First-principles data

crystal	space group	case	experiment	method	remark	calculated bandgap [eV]
SrWN3	#1	-	-	an optimally tuned hybrid with spin-orbit coupling	-	1.84
MgZn2P2	P-3m1	-	-	r²SCAN	-	0.93
PrNiBi	#216	-	-	HSE	4f levels left out	0.41
Cd5Se4S	P3m1	-	-	DD-RSH-CAM with spin-orbit coupling	-	1.96
Mg2VO3	Immm	-	-	HSE	-	3.27
BaPdP2O7	#62	-	-	r²SCAN	-	1.11
MnSi15(CN2)8N16	#1	-	-	r²SCAN	-	0.95
YZr2Sn	P4/mmm	-	-	r²SCAN	-	0.00
Mg(SH)I	#186	-	-	HSE	-	4.30
K30NaCuF32	Pm-3m	no spin	-	PBE0	-	4.94
Cs3Ca2Cl7	#139	-	-	HSE	-	6.61
Sr2Cu3	Cmce	no spin	-	r²SCAN	-	0.00
CsCdAuS2	#67	-	CsCdAuS2 (phase not stated): band gap 3.0 eV	HSE	-	3.13
Ba2CdCl6	#14	-	-	HSE	-	5.68
CaZn2P2	#164	-	-	r²SCAN	-	1.11
Y2Si3O3N4 melilite	-	-	-	r²SCAN	-	3.28
Pd3Bi	#51	-	-	r²SCAN	-	0.00
MAX-phase Ti2GeC	-	-	band gap 0 eV (a metal, no gap)	HSE	-	0.00
LiMg6Ga	Amm2	-	-	r²SCAN	-	0.00
Sr23BeHf4O32	#8	-	-	r2SCAN0	-	6.07
Ti2Sn3O10	P-421m	-	-	HSE	-	3.42
Hf4PdC3	#166	-	-	HSE	-	0.00
Y3Ge6N11	#100	-	-	HSE	-	4.07
Ti7V16SiO56	#148	-	-	r²SCAN	-	2.36
Cu4HfTe4	#121	-	-	HSE	-	2.08
Sc3Rh2In3	P-62m	-	-	r2SCAN+rVV10	-	0.00
Y2Hf2O5Se2	#139	-	-	r2SCAN+rVV10	-	2.58
Ga2SiS	#122	-	-	HSE	-	2.12
Ba24TiNb15O64	R3m	-	-	HSE	-	0.00
nickel orthotitanate	#227	-	-	r²SCAN	-	1.99
MgBe2N2	#164	-	-	HSE	-	5.42
Dy2MgTiO6	#14	-	-	HSE	4f levels left out	5.00